With DFT (LDA), we obtain for trigonal Pd-In compound Pd2In3 (P-3m1, trigonal) (remark: doubtful: it includes the strain energy of another functional's geometry) a formation energy of -0.50 eV per atom. Experiment gives Pd2In3 (P-3m1) a formation enthalpy of -285 kJ/mol, or -0.591 eV per atom (at 300 K, by direct drop calorimetry).
Calculations on rhombohedral sodium scandium indium chloride (Na2ScInCl6) (R3, rhombohedral) (under uniaxial strain of +1.5% in the [1-100] direction) with MACE-MPA-0 (machine-learned potential) yield an energy relative to the unstrained cell of 0.289 meV/atom and a uniaxial stress, positive in tension of 0.218 GPa.
With DFT-r2SCAN, we obtain for Ba2Zn2Ge (C2/c) a Poisson's ratio (Hill average) of 0.353, a longitudinal speed of sound in a polycrystal of 2.757 km/s, a transverse speed of sound in a polycrystal of 1.315 km/s and an elastic Debye temperature of 143.4 K.
Calculations on monoclinic barium tin oxide (BaSn2O3) (C2/c, monoclinic) with DFT-PBEsol yield a calculated band gap of 1.12 eV.
Calculations on cubic lithium tantalum ruthenium silicide (LiTaRuSi) (F-43m, cubic) with DFT (LDA) yield an elastic constant C44 of 141.6 GPa, a Poisson's ratio (Hill average) of 0.293, a longitudinal speed of sound in a polycrystal of 5.862 km/s, a transverse speed of sound in a polycrystal of 3.172 km/s and an elastic Debye temperature of 446.5 K.
With DFT-PBEsol, we obtain for orthorhombic Ti-Ta-Ru-Al compound TiTaRu3Al3 (Pmm2, orthorhombic) a formation energy of -0.40 eV per atom.
Calculations on Ta5Co4Mo (P4/mmm) with EAM (force field) yield a volume of 14.8 Å³ per atom.
With RS-DDH, we obtain for SeOH2 (Pca21) (at 6 GPa) a calculated smallest direct gap of 3.244 eV.
With r2SCAN+D3(BJ), we obtain for CaPbF6 (R-3) a volume of 12.3 Å³ per atom.
With MEAM (force field), we obtain for hcp Co a volume of 11.1 Å³ per atom. Experimentally, it has a volume of 11.08 Å³/atom (diffraction).
Calculations on orthorhombic osmium chloride (OsCl4) (Cmmm, orthorhombic) (+2% (001) biaxial strain, out-of-plane dimension fixed) with r2SCAN+D3(BJ) yield a largest spin moment on one atom of 1.425 μB, an energy relative to the unstrained cell of 1.084 meV/atom and a mean in-plane stress, positive in tension of 0.595 GPa.
Calculations on rhombohedral sodium strontium beryllium fluoride (Na2SrBe2F8) (R-3m, rhombohedral) (+1.2% shear, axes [11-20] and [1-100]) with DFT-r2SCAN yield a calculated band gap of 8.29 eV.
With DFT (LDA), we obtain for trigonal tungsten titanium sulfide (WTi2S6) (P-31m, trigonal) a density of states within about 0.2 eV of the Fermi level of 0.888 states/eV per atom and a largest spin moment on one atom of 0.000 μB.
Calculations on monoclinic strontium lead telluride (SrPb5Te6) (C2/m, monoclinic) ((001) in-plane biaxial strain of -3%) with MACE-MPA-0 (machine-learned potential) yield a volume of 34.9 Å³ per atom.
Calculations on HfZr3Sb2P2 (P3m1) with vdW-DF yield a calculated band gap of 0.00 eV.
With DFT-HSE06, we obtain for orthorhombic strontium iron oxide (Sr2Fe2O5) (Pbcm, orthorhombic) (under uniaxial strain of +1.6% in the [010] direction) a magnetic moment of 1.11 μB per atom.